First-principles data

At the r2SCAN level, CuInTe2 (Pmn21) shows a calculated band gap E_g of 0.00 eV. Experiment gives CuInTe2 (I-42d) a band gap of 0.96 eV.

At the HSE06 level, a (110) surface slab of Ti₃W₂Zn (about 9 Å thick) shows a calculated band gap E_g of 0.00 eV.

At the HSE06 level, the (001) surface of CaIr₄Si₂ (P4₂/mnm) (5.7 Å film) shows a calculated band gap E_g of 0.00 eV.

According to SOGGA, Co₂Pt₂Ni₄SiGe₃ (I4mm) has a calculated band gap E_g of 0.00 eV.

At the r2SCAN level, Ag9Cu (P4/mmm) shows a calculated band gap E_g of 0.00 eV.

At the HSE06 level, Ga₂Sc₃AlN₄P₂ (Cm) shows a calculated band gap E_g of 1.63 eV.

At the r2SCAN level, the (010) surface of MgLu₂TiO₆ (P2₁/c) (8.3 Å film) shows a calculated band gap E_g of 3.46 eV.

According to HSE12s, the (001) surface of AgCu₄ (P4/nmm) (17.1 Å film) has a calculated band gap E_g of 0.00 eV.

According to HSE06, MgSc₃Ni₂ (P4/mmm) has a calculated band gap E_g of 0.00 eV.

At the HISS level, the (010) surface of Cd₃ZnSe₃Te (Cm) (4.3 Å film) shows a calculated band gap E_g of 3.44 eV.

At the HSE06 level, CsRb₃Hg₄ (P1) shows a calculated band gap E_g of 0.00 eV.

According to mBEEF, the (112̄0) surface of BaMgAu₂Al₂ (P3̄m1) (6.7 Å film) has a calculated band gap E_g of 0.00 eV.

According to WC, Rb₅ClI₄ (Immm) has a calculated band gap E_g of 3.84 eV.

At the PBEsol level, the (101) surface of WNi3Zn2 (P4/mmm) (7.7 Å film) shows a calculated band gap E_g of 0.00 eV.

According to HSE06, Cs2AcBiTe4 (P2/m) has a calculated band gap E_g of 2.05 eV.

According to HSE06, a (010) surface slab of Sr₂ScSbO₆ (about 11 Å thick) has a calculated band gap E_g of 3.75 eV.